DFT results

L10 FePd [P4/mmm, no. 123] | SevenNet-l3i5 (machine-learned potential) | volume per atom 13.9 Å³ per atom
AgZn [P4/mmm] | PET-MAD-S 1.6 (machine-learned potential) | volume per atom 15.6 Å³ per atom [experiment: AgZn (Pm-3m): volume = 15.72 Å³/atom (diffraction)]
NdOCl [P4/nmm], +1.5% uniaxial strain along [100] | DFT-PBEsol | volume per atom 17.6 Å³ per atom [experiment: unstrained NdOCl (P4/nmm): volume = 18.25 Å³/atom (diffraction)]
AuCu<sub>3</sub>Sn<sub>4</sub> [C2/m, no. 12], -0.8% biaxial strain in the (001) plane | DFT-r2SCAN | volume per atom 19.5 Å³ per atom